DFT results

compound  space group  case  method  volume [Å³/atom]  experiment
rubidium lanthanum tantalate  P4/mmm  +1% isotropic strain within the (110) plane  GGA-PBEsol  15.5  -
beryllium chloride  P-3m1  -  DFT-LDA  16.5  BeCl2 (Ibam): volume 22.58 Å³/atom (diffraction)
rhodium  -  -  r2SCAN meta-GGA  13.8  volume 13.75 Å³/atom (diffraction)
2H-silicon carbide  P6₃mc  +0.75% isotropic strain within the (10-10) plane  Vashishta (force field)  10.3  unstrained SiC (P63mc): volume 10.34 Å³/atom (diffraction)
Pb2 S2 Se1 Sn1  I4mm  -  MACE-MPA-0 (machine-learned potential)  27.6  -
Ga2BAs2Sb  Cm  -  PET-OMat-S (machine-learned potential)  21.9  -
Co6 Mn1 Ni1  P4/mmm  -  MEAM (force field)  11.1  -
Al1 C4 Si1 Ti6  P-6m2  ε_[11-20] = -1%, uniaxial  PET-OMAD-S (machine-learned potential)  12.0  -
Ge2SiN4  Cc  -1% uniaxial strain along [010]  r2SCAN meta-GGA  10.6  -
Mg4 Mn1 O5  R-3m  ε_[0001] = -0.8%, uniaxial  GGA-PBE  9.9  -
C2 Si1 Ti1  P3m1  P3m1 ordering, 25% unlike pairs  PET-OMAD-S (machine-learned potential)  11.6  -
Hg3 Se1 Te5 Zn3  P3m1  +0.5% isotropic strain within the (0001) plane  GGA-PBEsol  30.3  -